We ran HSE12s on GeBi2Se2Te2 in R-3m (at 6 GPa) and found that its calculated band gap E_g is 0.0 eV.

We ran AM05 on the Ag-Cu compound AgCu in P4/mmm (remark: doubtful) and found that its average Fermi velocity is 11.66 10⁵ m/s.

When the Pt-Ag compound PtAg5 in P-62m is calculated with MACE-MPA-0 (machine-learned potential) (remark: without LO-TO splitting), the highest-frequency Γ mode without LO–TO splitting is 158 1/cm.

When chalcopyrite AgAlSe2 is calculated with AM05, the calculated lowest direct band-gap energy E_dir is 1.149 eV. Experimentally, it has a band gap of 2.7 eV (powder, diffuse reflectance).